Calculations on monoclinic HfTi₃O₈ (No. 12) (-0.75% uniaxial strain parallel to [001]) with PBE yield a volume of 11.2 Å³/atom.

Calculations on zinc-blende InP (F-43m) with r²SCAN+D3(BJ) yield a volume of 25.4 Å³/atom. Experiment gives InP (F-43m) a volume of 25.41 Å³/atom (diffraction).

With PET-MAD-S 1.6 (machine-learned potential), we obtain for orthorhombic HfZr₃O₈ (No. 47) (at 6 GPa) a volume of 10.6 Å³/atom.

Calculations on hexagonal SiPb (No. 186) (at 2 GPa) with PBEsol yield a volume of 28.3 Å³/atom.